[DFT (PBE)] MgCoO2 (Pmn21), neutral Co-on-Mg antisite, 32-atom cell (remark: not the ground state): mean outward shift of the defect site's first shell of neighbours = 0.005 Å, largest shift of a host atom = 0.037 Å
[DFT (PBEsol)] InBAs2 (P3m1): volume = 20.2 Å³ per atom
[DFT-LDA] Sn2S3Se (P3m1): computed widest gap near the Fermi level = 0.721 eV, computed gap between filled and empty levels = 0.721 eV
[DFT (PBEsol)] LaIrCd (P-62m): density of states within about 0.4 eV of the Fermi level = 0.525 states/eV per atom
[PET-OMat-S+D3(BJ) (machine-learned potential)] InGaSe2 (P-3m1): volume = 27.0 Å³ per atom
[RPBE] Li₃As (lithium arsenide) (#221), (111) face, film thickness 9.1 Å: density of states within about 0.2 eV of the Fermi level = 0.400 states/eV per atom
[DFT (PBE)] Pt₃S₂Se₄ (#164): density of states within about 0.4 eV of the Fermi level = 0.211 states/eV per atom
[DFT (PBEsol)] CuZrSiAs (#129), (100) face, film thickness 3.6 Å: mean distance to the nearest neighbour = 2.453 Å, distance between the film's outermost nuclei = 2.914 Å, shortest distance between two atoms = 2.348 Å
[PW91] rutile-type osmium dioxide, (001) face, film thickness 11.2 Å: density of states within about 0.2 eV of the Fermi level = 0.413 states/eV per atom
[DFT (PBE)] CrMnO₄ (chromium manganese oxide) (#65), neutral Mn-on-Cr antisite defect, relative to the pure elements, supercell of 24 atoms: formation energy = 0.54 eV
[hybrid DFT (HSE06)] galena (PbS) (Fm-3m), neutral S interstitial, 32-atom cell: computed widest gap near the Fermi level = 0.693 eV, computed gap between filled and empty levels = 0.693 eV; vs lab value: undoped PbS (cubic, Fm-3m): band gap 0.41 eV (298 K)
[DFT (PBE)] MnFe₂CoNi₂ intermetallic (#10), (001) face, film thickness 18.3 Å: magnetic moment = 1.99 μB per atom
[DFT (PBE)] ordered PbS₀.₅Se₀.₅ (#156), neutral Se-on-S antisite defect, relative to the pure elements, supercell of 36 atoms (remark: doubtful: it includes the strain energy of another functional's geometry): formation energy = 0.15 eV
[DFT (PBE)] Mg4SnPbO8 (F-43m): electron effective mass = 0.17 electron masses
[DFT-LDA] AsP (P21): volume = 19.2 Å³ per atom
[DFT (PBEsol)] CoNi (Pmmn), (001) surface, 17.1 Å film: mean distance to the nearest neighbour = 2.400 Å, distance between the film's outermost nuclei = 16.15 Å, shortest distance between two atoms = 2.336 Å
[LAK] PbSO₃ (lead(II) sulfite) (#11), (010) face, film thickness 8.1 Å (remark: doubtful: it includes the strain energy of another functional's geometry): surface energy = 0.57 J/m²
[DFT (PBEsol)] ordered Ge₀.₇Si₀.₃ (#8): lattice constant a = 6.868 Å, lattice constant b = 3.964 Å, lattice constant c = 16.34 Å
[PET-MAD-S 1.6+D3(BJ) (machine-learned potential)] ordered Sn₀.₂Si₀.₈C (#156), substitutional N impurity at the C site (site 3 of 5), on 1 of 20 sublattice sites: substitution energy = -1.17 eV
[DFT (r2SCAN)] MoVS₂Te₂ (#187), substitutional As impurity at the S site, 25% As doping: net spin moment of the cell = 2.383 μB, largest spin moment on one atom = 1.280 μB
[WC] Ta3VO10 (Amm2), neutral O vacancy (site 5 of 6), 28-atom cell: net spin moment of the cell = 2 μB, largest spin moment on one atom = 0.908 μB
[PBE+D4] hcp Zn (P63/mmc), (10-10) surface, 9.1 Å film: computed band gap = 0.00 eV; vs lab value: bulk Zn (P63/mmc): band gap 0 eV (a metal, no gap)
[DFT (PBEsol)] CaCu5-type Ni₅Y: density of states within about 0.4 eV of the Fermi level = 1.094 states/eV per atom, spin polarisation near the Fermi level = -25.92 %, largest spin moment on one atom = 0.322 μB
[r2SCAN+rVV10] AlInS3 (R3c): longitudinal speed of sound in a polycrystal = 6.053 km/s, transverse speed of sound in a polycrystal = 3.210 km/s, elastic Debye temperature = 397.8 K
[DFT (r2SCAN)] TiTaSi₂ (titanium tantalum silicide) (#187), substitutional Hf impurity at the Ta site, on 1 of 9 sublattice sites: substitution energy = -0.10 eV
[DFT (r2SCAN)] Cd2PbBr6, sheet: mean distance to the nearest neighbour = 2.832 Å, height between the outermost atoms = 3.188 Å, lattice constant a = 7.192 Å, mean distance from Pb to its 6 nearest neighbours = 3.036 Å, mean distance from Cd to its 6 nearest neighbours = 2.806 Å
[DFT (r2SCAN)] HfZrTiN₃ (hafnium zirconium titanium nitride) (#44), (010) face, film thickness 4.4 Å (remark: doubtful: it includes the strain energy of another functional's geometry): surface energy = 1.53 J/m²
[RPBE] PtNiSi₂ (platinum nickel silicide) (#31), (100) face, film thickness 3.5 Å: work function = 4.48 eV
[DFT (r2SCAN)] CaV₂O₆ (calcium metavanadate) (#12), (110) face, film thickness 3.5 Å: ionization energy = 7.37 eV
[PBEsol+D3(BJ)] stishovite (silicon dioxide), neutral Si vacancy, 24-atom simulation cell, Si-rich chemical potentials (remark: doubtful: it includes the strain energy of another functional's geometry): formation energy = 14.26 eV
[DFT-LDA] ZrNI (R-3m), sheet, 1 layer: computed smallest direct gap = 1.724 eV
[DFT (r2SCAN)] SiGe (P1), In substituting for Si (site 5 of 5), 1 in 15: lattice constant a = 3.940 Å, lattice constant b = 5.579 Å, lattice constant c = 10.45 Å, mean distance from the doped site to its 4 nearest neighbours = 2.567 Å, change in volume per atom = 1.895 %